{"compound": "ClO8Pb2Se2V", "space_group": "P21, no. 4", "method": "revPBE", "remark": "it relaxed far from the starting structure", "cell length a [angstrom]": 9.077, "cell parameter along the b axis [angstrom]": 5.462, "c-axis length [angstrom]": 12.015, "β angle [deg]": 115.34, "experiment": "a = 8.333, b = 5.317, c = 10.71 Å (single crystal, 293 K, single-crystal X-ray diffraction, on the paper's own axes)"}
{"compound": "wurtzite SZn", "space_group": "P63mc, no. 186", "method": "r²SCAN+rVV10", "stiffness matrix element C33 [GPa]": 156, "stiffness matrix element C44 [GPa]": 29.0, "stiffness matrix element C66 [GPa]": 33.9, "experiment": "C33 = 140 GPa (single crystal, ultrasonic), C44 = 29 GPa (single crystal, ultrasonic), C66 = 32.4 GPa"}
{"compound": "Ca3O9Si2Zr", "space_group": "P21/c, no. 14", "method": "r²SCAN+D3", "heat of formation [eV atom⁻¹]": -3.44}
{"compound": "C14 TiCr2", "space_group": "P63/mmc", "method": "LAK", "remark": "in its own antiferromagnetic order", "total magnetic moment per atom [μB per atom]": 0.00}